Computed values

| Compound | Symmetry | System | Functional | Cell volume per atom [A^3/atom] | measured |
|---|---|---|---|---|---|
| Cd1 Ga1 Li1 Zn2 | I-4m2 | - | r²SCAN+SOC | 19 | - |
| As1 Ge1 Li1 | R3m | - | HSE06 | 20 | - |
| wolframite-type scandium tantalate | - | -2% [010] uniaxial strain | LDA | 11 | - |
| T′-La2CuO4 | I4/mmm | - | GGA-PBEsol | 14 | La2CuO4 (Cmce): volume = 13.58 Å³/atom (diffraction) |